## Ga$_{2}$S$_{2}$Se$_{2}$Zn (C2)
r²SCAN results
E$_{form}$: -0.83 eV/atom

## Al$_{2}$As$_{2}$In$_{3}$NP$_{2}$ (Cm)
HSE06 results
E$_{form}$: -0.42 eV/atom

## NbIrTiAl (F-43m)
optB88-vdW results
remark: not the ground state
E$_{form}$: -0.47 eV/atom

## GaSb (Fm$\bar{3}$m)
LDA results
E$_{form}$: 0.01 eV/atom
observed: GaSb (F-43m): formation enthalpy -45.91 kJ/mol (298 K, tin solution calorimetry)

## AsBiTe$_{4}$Tl$_{2}$ (P2/m)
r²SCAN results
E$_{form}$: -0.22 eV/atom

## Br$_{3}$CdCl$_{3}$RbSb (P1)
OFR2 results
E$_{form}$: -1.24 eV/atom

## InAlPSb (Pmc21)
PET-OMat-S (machine-learned potential) results
E$_{form}$: -0.21 eV/atom

## CCa$_{2}$CdIr (P4/mmm)
SOGGA results
E$_{form}$: -0.23 eV/atom

## TiTaW2Si2 (Fmm2)
r²SCAN results
E$_{form}$: -0.44 eV/atom

## CaOS$_{3}$Sb$_{2}$ (Cm)
LDA results
E$_{form}$: -1.06 eV/atom

## H$_{4}$KNaRb$_{2}$ (Cmmm)
r2SCAN+D3(BJ)-ATM+SOC results
E$_{form}$: -0.24 eV/atom

## AlCdPSe (R3m)
WC results
remark: doubtful: it includes the strain energy of another functional's geometry
E$_{form}$: -0.54 eV/atom